Calculated properties

PBEsol predicts that triclinic CuV2O6 [P-1] has a unit-cell edge length a of 3.587 Å, a b of 4.967 Å, a unit-cell edge length c of 6.729 Å, a D_calc of 3.811 g cm⁻³, an average nearest-neighbor distance of 1.731 Å and a mean bond length at the V site for 5-fold coordination of 1.813 Å. As measured, it has a = 3.543 Å (diffraction, on the paper's own axes).

r²SCAN gives rhombohedral Al2B [R-3m] a N(E) within ~0.2 eV of EF of 0.255 states/eV per atom, an unscreened plasma energy averaged over polarisation directions of 9.582 eV, a Drude plasma frequency for light polarized in the basal plane of 9.753 eV, an unscreened plasma frequency along c of 9.231 eV, a direction-averaged resistivity scaling figure of merit (ρ0λ) of 7.140 10⁻¹⁶ Ω m² and a resistivity–mean free path product in the basal plane of 6.957 10⁻¹⁶ Ω m².

LAK gives HfW2TiO8 [Imm2] (on the lattice of HfZr2TiO8) a N(E) within ~0.4 eV of EF of 0.431 states/eV per atom, a spin polarisation near the Fermi level of 5.50 % and a largest atomic spin magnetic moment of 0.701 μ_B.

PBEsol predicts that rhombohedral Zr3N4 [R-3m] (remark: doubtful) has a static dielectric constant ε0 of 60.5. In experiments on Zr3N4 (amorphous), the static permittivity is 36 (film, grown by atomic layer deposition).